* RaMn<sub>2</sub>Bi<sub>2</sub> (space group No. 139): PBEsol lattice parameter a 4.434 Å, c-axis length 14.45 Å
* Sc5MoN6 (space group C2/m), (010) surface, 14.0 Å film: HSE06 computed E<sub>gap</sub> 0.00 eV
* Pt2Pd4B (space group Fddd), In substituting for Pd, 1 in 16: BEEF-vdW (remark: doubtful: it includes the strain energy of another functional's geometry) substitutional energy -0.97 eV
* Mg<sub>4</sub>STe<sub>3</sub> (space group No. 31), arsenic at the sulfur position, 1 in 4: LDA (remark: doubtful: it includes the strain energy of another functional's geometry) substitutional energy 3.36 eV
* In<sub>2</sub>Ga<sub>4</sub>AlSb<sub>7</sub> (space group No. 44), neutral hydrogen interstitial, 28-atom cell, from the pure elements: r2SCAN defect formation energy 1.53 eV
* (110)-oriented Pd<sub>2</sub>Ag<sub>2</sub>Al surface (space group No. 139), 4.1 Å film: r2SCAN+SOC E<sub>vac</sub> − E<sub>F</sub> 4.55 eV
* (010)-oriented MnCoAlB<sub>2</sub> surface (space group No. 38), 5.8 Å film: HSE06 (remark: doubtful: it includes the strain energy of another functional's geometry) E<sub>surf</sub> 3.11 J m-2
* Hf<sub>3</sub>Ru<sub>4</sub>Al (space group No. 166), neutral ruthenium vacancy (8-fold site), 32-atom cell: r2SCAN mean radial shift ⟨Δr⟩ of the defect's first neighbours (negative if inward) -0.024 Å, maximum displacement of a host atom from its unrelaxed position 0.145 Å
* tetragonal lead titanate, antimony at the lead position, 1 in 8: TM (remark: doubtful: it includes the strain energy of another functional's geometry) substitutional energy 0.99 eV
* K₄RbF₅ (space group C2/m), (100) surface, film 11.0 angstroms in thickness: HISS E<sub>vac</sub> − E<sub>CBM</sub> 1.04 eV
* In<sub>3</sub>AlP<sub>2</sub>Sb<sub>2</sub> (space group No. 42), neutral antimony vacancy, 32-atom cell, from the pure elements: r2SCAN+rVV10 defect formation energy 2.21 eV
* (100)-oriented BeZn<sub>3</sub>Te<sub>4</sub> surface (space group No. 121), 11.9 Å film: r2SCAN+D3(BJ) ionization potential (IP) 5.69 eV
* Fr<sub>2</sub>LiAlF<sub>6</sub> (space group No. 164), neutral native fluorine interstitial, 30-atom cell: HSE06 computed largest energy gap near the Fermi level 6.291 eV, computed ε(lowest unoccupied) − ε(highest occupied) 2.013 eV, net μ<sub>spin</sub> per cell 1 μ_B, maximum local spin moment 0.718 μ_B
* silver aluminate (AgAlO<sub>2</sub>) (space group No. 122), (110) surface plane, 5.2 Å film: HSE06 computed E<sub>gap</sub> 2.87 eV [lab value: bulk AgAlO2 (orthorhombic β, Pna21): band gap = 2.95 eV]
* ScSnO<sub>2</sub> (space group No. 166): PBEsol bulk modulus B<sub>0</sub> 126 GPa
* Ga<sub>4</sub>Al<sub>4</sub>P<sub>7</sub>As (space group No. 1), neutral gallium vacancy (site 3 of 4), 32-atom cell, from the pure elements: N12 (remark: doubtful: it includes the strain energy of another functional's geometry) defect formation energy 4.74 eV
* FePt<sub>2</sub>Sn<sub>4</sub> (space group No. 2), ruthenium at the iron position, 1 in 4: MACE-MPA-0 (machine-learned potential) substitutional energy -0.18 eV
* Ti<sub>2</sub>Cu<sub>3</sub>Al (space group No. 194): MACE-MPA-0 (machine-learned potential) cell volume per atom 14.2 Å3/atom
* CrAsSe (space group No. 29): TASK maximum local spin moment 3.432 μ_B
* VCo<sub>5</sub> (space group No. 12): SevenNet-0 (machine-learned potential) θ<sub>D</sub>^el 404.9 K
* (100)-oriented TaRhSi surface (space group No. 62), 9.5 Å film: PBEsol E<sub>vac</sub> − E<sub>F</sub> 4.83 eV
* (001)-oriented HfGe surface (space group No. 63), 9.6 Å film: HSE06 computed E<sub>gap</sub> 0.00 eV [lab value: bulk HfGe (Pnma): band gap = 0 eV (metallic, no gap)]
* barium molybdate (BaMoO<sub>4</sub>) (space group No. 11), (001) surface plane, 22.4 Å film: r2SCAN E<sub>vac</sub> − E<sub>CBM</sub> 1.52 eV
* AuAg<sub>4</sub>In (space group No. 12): PET-OMat-S (machine-learned potential) cell volume per atom 18.6 Å3/atom